Simulation summary

| Crystal | Space group | System | observed | Theory | Remark | Result |
|---|---|---|---|---|---|---|
| Sc2Se3 (scandium(III) selenide) | R-3 | - | Sc2Se3 (Fddd): band gap = 2.13 eV | r2SCAN0 | - | calculated smallest direct gap 3.045 eV |
| Cs2TeCl4Br2 | I4/mmm | - | - | MS2 | - | calculated smallest direct gap 2.748 eV |
| NaLiSrBr4 | Cm | at 1 GPa | - | TASK | - | calculated smallest direct gap 6.955 eV |
| AlIn3O6 | P-6m2 | - | - | DD-r2SCANH | - | calculated smallest direct gap 4.067 eV |
| SnKH | Ama2 | -3% biaxial strain in the (001) plane | - | hybrid DFT (HSE06) | doubtful: the cells may differ in a second way, such as a distortion that only some of them made, so their differences needn't come from the stated change | calculated smallest direct gap 1.399 eV; energy relative to the unstrained cell 4.229 meV/atom; mean in-plane stress, positive in tension -0.789 GPa |
| MgCaSe2 | P4/mmm | - | - | DFT (r2SCAN) | - | calculated smallest direct gap 2.108 eV |
| RbCu2VS4 | Ama2 | +6.75% shear strain between [100] and [010] | unstrained RbCu2VS4 (Ama2): band gap = 1.45 eV (optical measurement) | DFT (r2SCAN) | - | calculated smallest direct gap 1.389 eV |
| gamma-magnesium orthosilicate | - | - | Mg2SiO4 (forsterite, Pnma): band gap = 8.8 eV (298 K, approximate value) | PBEsol+D3(BJ) | - | calculated smallest direct gap 5.072 eV |
| Ga3AlP2As2 | Fmm2 | +5.4% shear strain between [010] and [001] | - | DD-RSH-CAM | - | calculated smallest direct gap 1.879 eV |
| In4N2PAs | I-4 | - | - | PBE0 | - | calculated smallest direct gap 0.888 eV |
| ScAgGeO4 | I-4 | on the lattice of AgAlGeO4 | - | DD-RSH-CAM | - | calculated smallest direct gap 5.883 eV |
| Ga3NP2 | I-4m2 | -3% uniaxial strain along [001], other dimensions held | - | hybrid DFT (HSE06) | - | calculated smallest direct gap 1.288 eV |
| SnIrV | F-43m | - | - | DFT (PBEsol) | - | calculated smallest direct gap 0.944 eV |
| Al5P4As | Imm2 | - | - | DFT (r2SCAN) | - | calculated smallest direct gap 1.761 eV |
| HfNa2Rb2Te4 | C222 | - | - | GW (G0W0 from r2SCAN) | - | calculated smallest direct gap 3.631 eV |
| MgLiP | R-3m | - | - | evGW@r2SCAN | - | calculated smallest direct gap 3.493 eV |
| BGa2As2Sb | P3m1 | - | - | PBEsol0 | - | calculated smallest direct gap 2.035 eV |
| SnCu2S2Te | Imm2 | at 12 GPa | - | r2SCAN+D3(BJ)-ATM+SOC | - | calculated smallest direct gap 0.493 eV |
| ceria (CeO2) | Fm-3m | - | smallest direct gap = 3.37 eV (fluorite, powder, diffuse reflectance) | SOGGA | - | calculated smallest direct gap 2.084 eV |
| Zr3Se4Te2 | P-3m1 | on the lattice of Sn3Se4Te2 | - | hybrid DFT (HSE06) | - | calculated smallest direct gap 0.718 eV |
| H2SO4 (sulfuric acid) | C2/c | - | - | DD-r2SCANH | - | calculated smallest direct gap 11.77 eV |
| Al3ScInN5 | R3m | -2.4% uniaxial strain along [0001] | - | DFT-LDA | - | calculated smallest direct gap 1.898 eV |
| MgZn6Se6Te | R3m | on the lattice of MgCd6Se6Te | - | HISS | - | calculated smallest direct gap 1.226 eV |
| GaN (gallium nitride) | R3m | at 5 GPa | GaN (wurtzite, P63mc) at ambient pressure: band gap = 3.4 eV (optical) | hybrid DFT (HSE06) | - | calculated smallest direct gap 3.262 eV |
| LiYTe2 | P-3m1 | - | - | hybrid DFT (HSE06) | - | calculated smallest direct gap 2.505 eV |
| ZnMgSeS | P1 | +1.2% biaxial strain in the (001) plane | - | DFT-LDA | - | calculated smallest direct gap 1.644 eV |
| Ga3P2Sb | P-4m2 | - | Ga3P2Sb (alloy, F-43m): band gap = 1.7 eV (film, spectroscopic ellipsometry) | r2SCAN+SOC | - | calculated smallest direct gap 0.580 eV |
| Mg2Cd2SeTe3 | R3m | - | - | evGW0@r2SCAN | - | calculated smallest direct gap 2.305 eV |
| CaRbSbCl6 | P312 | - | - | HISS+SOC | - | calculated smallest direct gap 4.475 eV; shear modulus (Hill average) 4.91 GPa; Young's modulus (Hill average) 13.10 GPa; elastic constant C11 26.71 GPa; elastic constant C12 17.26 GPa; elastic constant C13 8.81 GPa |
| Al4SiC4 | P63mc | +1.5% uniaxial strain along [11-20] | unstrained Al4SiC4 (hexagonal wurtzite-type Al4SiC4, P63mc): smallest direct gap = 3.2 eV (phase modulated spectroscopic ellipsometry) | LC-ωPBE | - | calculated smallest direct gap 7.534 eV |
| HgAlSI | P3m1 | - | - | DD-RSH-CAM | - | calculated smallest direct gap 2.019 eV |
| AlGa2N3 | I-4m2 | at 2.5 GPa | AlGa2N3 (alloy, P63mc): band gap = 4.09 eV (film, photoluminescence peak) | GW (G0W0 from r2SCAN) | - | calculated smallest direct gap 4.146 eV |